Within DFT-PBEsol, the (100) surface of CoSi in P21/c (7.6 Å film) is found to have a work function of 4.8 eV. In the lab, CoSi (P213) shows a work function of 4.87 eV (polycrystal). Within r2SCAN0, K₂Zn₃O₄ in C2/c is found to have a computed largest eigenvalue gap in the neighborhood of the Fermi level of 4.093 eV and a computed highest occupied to lowest unoccupied eigenvalue gap of 4.093 eV. Within DFT (r2SCAN), a Cd dopant on an Al site (Cd_Al) in RuCuAl₂ in Fm3̄m (1 in 16) is found to have a near-Fermi-level density of states (DOS, window half-width ≈ 0.4 eV) of 0.407 states/eV per atom. Within DFT-PBEsol, the neutral Ga self-interstitial (Gaᵢ) in YCo₃Ga₂ in P6/mmm (36-atom cell) (remark: doubtful) is found to have a DOS spin polarization near EF of -31.29 %, a net magnetic moment of the simulation cell (spin only) of 6.907 μB and a highest spin moment of any atom of 0.691 μB. A N dopant on a C site (N_C) (site 4 of 4) in Ta₂TiC₃ in P3̄m1 (1 in 24) was studied in DFT-PBEsol, where its near-Fermi-level density of states (DOS, window half-width ≈ 0.4 eV) equals 0.290 states/eV per atom. Within SCAN+rVV10, the KTaN₂ (110) surface in I4̄2d (6.1 Å film) is found to have a computed energy gap of 1.0 eV. In the lab, bulk KTaN2 (Pbca) shows a band gap of 2.5 eV (powder, diffuse reflectance). A Ru dopant on an Ir site (Ru_Ir) in Ti₃Ir₂Si₃ in Cmcm (1 in 12) was studied in DFT (r2SCAN), where its near-Fermi-level density of states (DOS, window half-width ≈ 0.4 eV) equals 0.615 states/eV per atom. Within DFT (r2SCAN), the TaRuCoZn (110) surface in F4̄3m (4.2 Å film) (remark: doubtful) is found to have a near-Fermi-level density of states (DOS, window half-width ≈ 0.2 eV) of 0.867 states/eV per atom. the RhCoNiAl₃ (112̄0) surface in P3m1 (8.2 Å film) was studied in optB88-vdW (remark: doubtful: it includes the strain energy of another functional's geometry), where its E_surf equals 1.8 J/m2. A neutral vacancy on the Tl sublattice (V_Tl) (6-fold site) in Tl₅Se₂I in I4/mcm (32-atom cell, from the pure elements) was studied in DFT-PBEsol, where its E_form equals 0.7 eV. Within hybrid DFT (HSE06), the Y₃Cu₂ (100) surface in Cmmm (8.9 Å film) is found to have a work function of 3.1 eV. Within PET-MAD-S 1.6 (machine-learned potential), a neutral Sc vacancy in ScTiPd2 in P4/mmm (32-atom cell, from the pure elements) is found to have an E_form of 1.2 eV. Within r2SCAN-L, a Zn dopant on an Al site (Zn_Al) (next to 8 Al, 2 Nb, 1 Ta and 1 W) in TaNbWAl₉ in Fmm2 (1 in 27) is found to have a near-Fermi-level density of states (DOS, window half-width ≈ 0.4 eV) of 0.266 states/eV per atom. A neutral Pt-on-Y antisite defect (Pt_Y) in YRhPt in Imma (36-atom cell) was studied in r2SCAN+SOC, where its near-Fermi-level density of states (DOS, window half-width ≈ 0.4 eV) equals 0.679 states/eV per atom. Within DFT (r2SCAN), the Pd₃In (101̄0) surface in P6₃/mmc (9.8 Å film) is found to have an E_surf of 1.2 J/m2. Within AM05, CrVO4-type PVO₄ in Cmcm (remark: not the ground state) is found to have a computed highest occupied to lowest unoccupied eigenvalue gap of 0.000 eV. Within hybrid DFT (HSE06), the Pt₂Cu (100) surface in Cmcm (5.6 Å film) (remark: doubtful: it includes the strain energy of another functional's geometry) is found to have an E_surf of 1.9 J/m2. An Au dopant on a Pd site (Au_Pd) (site 3 of 3) in Pt₃Pd₅ in R3̄m (1 in 20) was studied in MACE-MPA-0 (machine-learned potential), where its substitutional energy equals 0.0 eV. A neutral vacancy on the Nb sublattice (V_Nb) in TaNb₃C₄ in Pm3̄m (32-atom cell) was studied in LAK, where its near-Fermi-level density of states (DOS, window half-width ≈ 0.4 eV) equals 0.325 states/eV per atom. Within DFT (r2SCAN), LaPd₃In₂ in P6₃/mmc is found to have an a of 4.641 Å and a lattice constant c of 13.24 Å. The (11-20) surface of Mg2SeTe in R3m (15.3 Å film) was studied in revTPSS (remark: doubtful: it includes the strain energy of another functional's geometry), where its E_surf equals 0.4 J/m2. Within OFR2, KGeTaS₅ in P1̄ is found to have a computed largest eigenvalue gap in the neighborhood of the Fermi level of 1.045 eV and a computed highest occupied to lowest unoccupied eigenvalue gap of 1.045 eV. Within DFT (r2SCAN), a (0001)-cut slab of TaRu₃ (about 9 Å thick, with Co for the outermost Ru) is found to have a magnetization M of 0.6 μ_B/atom. La₃Ag₄Sn₂Ge₂ in C2/m was studied in hybrid DFT (HSE06), where its near-Fermi-level density of states (DOS, window half-width ≈ 0.4 eV) equals 0.221 states/eV per atom.